HSE06+D3(BJ) run on ordered SnSSe0.5Te0.5 [P3m1, no. 156], -1% [1-100] uniaxial strain finished: electronic density of states near the Fermi level (within about 0.2 eV) = 0.129 states/eV per atom, ΔE vs. the undeformed cell = 0.604 meV/atom, uniaxial stress σ (positive in tension) = -0.707 GPa
r2SCAN meta-GGA run on AgBS2 [I-42d] finished: atomic volume = 16.1 Å3/atom
GGA-PBEsol run on MgYNO [Pmc21, no. 26] finished: atomic volume = 14.2 Å3/atom
GFN1-xTB (tight binding) run on Ti2N [Cmcm, no. 63] (remark: doubtful: it relaxed to a cell whose proportions differ from the given one's by over 8%) finished: min. optical phonon freq. at Γ (imag. as negative) = 122.1 cm^-1
r2SCAN meta-GGA run on Cs2AuAs [Cmcm, no. 63] finished: effective mass of electrons = 0.42 mₑ
TPSSh run on LuHf2NbO8 [I-4, no. 82] finished: theoretical energy band gap = 4.46 eV
GGA-PBEsol run on SrMgAg2Ga2 [P-3m1, no. 164] (remark: without LO-TO splitting) finished: highest-frequency Γ mode without LO–TO splitting = 223 cm^-1
vdW-DF run on V5Cu [Cmmm] finished: atomic volume = 13.8 Å3/atom
GGA-PBEsol run on FeIr2 [P-3m1, no. 164] finished: magnetization M = 0.78 Bohr magnetons per atom
HISS+SOC run on K2ThSb2 [P-3m1, no. 164] finished: min. optical phonon freq. at Γ (imag. as negative) = 78.26 cm^-1
GGA-PBEsol run on SrGe4Se5 [Immm, no. 71] finished: hole conductivity effective mass (directional harmonic mean) = 0.102 mₑ
PET-OMAD-S (machine-learned potential) run on PbSi6C7 [R3m, no. 160] (remark: without LO-TO splitting) finished: highest-frequency Γ mode without LO–TO splitting = 893 cm^-1
rVV10 run on O [Cmcm, no. 63], at a pressure of 6 GPa finished: atomic volume = 9.8 Å3/atom
GGA-PBEsol run on Ta2ZrV2N5 [P3m1, no. 156] finished: electron-phonon resistivity at 300 K = 28.7 micro-ohm cm
WC run on D03 Fe3Ga, at a pressure of 2 GPa finished: electronic density of states near the Fermi level (within about 0.2 eV) = 0.970 states/eV per atom, ⟨v_F⟩ = 2.436 10⁵ m/s, near-E_F spin polarization = -45.49 %, maximum local spin moment = 2.428 μ_B [lab value: Fe3Ga (Fm-3m) at ambient pressure: ordered moment 2.18 μB (for Fe, 298 K, site D)]
r2SCAN meta-GGA run on SrN3Cl [P21/m, no. 11] finished: lattice constant a = 5.411 angstrom, b = 4.235 angstrom, unit-cell parameter c = 7.557 angstrom, density = 3.226 g/cm3, average nearest-neighbour interatomic distance = 1.859 angstrom, β (conventional cell) = 101.1 degrees
PET-OMAD-S (machine-learned potential) run on ZrPtIn [P63/mmc, no. 194] finished: K_0 = 141 GPa
RS-DDH+SOC run on ordered Mg0.2Zn0.8Se [I-4m2, no. 119] finished: theoretical energy band gap = 2.59 eV
r2SCAN meta-GGA run on B7N5P2 [I-4m2, no. 119] (remark: without LO-TO splitting) finished: highest-frequency Γ mode without LO–TO splitting = 1134 cm^-1
SevenNet-l3i5 (machine-learned potential) run on MnIrCo4 [F-43m, no. 216] finished: atomic volume = 11.9 Å3/atom
WC run on MgZnGeO4 [Imma] finished: enthalpy of formation = -2.09 eV/atom
HISS run on K2SrLa3Ca6 [I4mm, no. 107] finished: electronic density of states near the Fermi level (within about 0.4 eV) = 1.004 states/eV per atom
r2SCAN+rVV10 run on delafossite CuFeO2 [R-3m, no. 166] finished: atomic volume = 11.2 Å3/atom [lab value: volume 11.41 Å³/atom (diffraction)]
TM run on HfNi2Si2 [I4/mmm] finished: atomic volume = 13.2 Å3/atom
PET-OMAD-S (machine-learned potential) run on anti-CdCl2-type Y2C, under biaxial strain of +0.8% in the (0001) plane finished: ΔE vs. the undeformed cell = 1.384 meV/atom, ⟨σ_∥⟩ (tension positive) = 1.233 GPa
rev-vdW-DF2 run on HfSnSe2Te2 [C2/m, no. 12] finished: min. optical phonon freq. at Γ (imag. as negative) = 34.11 cm^-1
MACE-MPA-0 (machine-learned potential) run on Mg5CdPt4Au2 [I4/mmm], at 5 GPa (remark: without LO-TO splitting) finished: highest-frequency Γ mode without LO–TO splitting = 311 cm^-1
r2SCAN+rVV10 run on Y3AlN [Pm-3m, no. 221] finished: electronic density of states near the Fermi level (within about 0.2 eV) = 0.394 states/eV per atom
GGA-PBEsol run on Cu2ThSb2 [P-3m1, no. 164] (remark: without LO-TO splitting) finished: highest-frequency Γ mode without LO–TO splitting = 220 cm^-1
r2SCAN meta-GGA run on AgAlSe2O8 [C2/m, no. 12] finished: enthalpy of formation = -1.17 eV/atom
r2SCAN meta-GGA run on Na2TeO3 [P321, no. 150] finished: density = 3.984 g/cm3, average nearest-neighbour interatomic distance = 2.055 angstrom, lattice constant a = 5.736 angstrom, unit-cell parameter c = 6.482 angstrom, mean bond length between the Na site and its 6 nearest neighbours = 2.536 angstrom
r2SCAN meta-GGA run on Y2AsTe [R-3m, no. 166] finished: electronic density of states near the Fermi level (within about 0.2 eV) = 0.372 states/eV per atom, ⟨v_F⟩ = 6.178 10⁵ m/s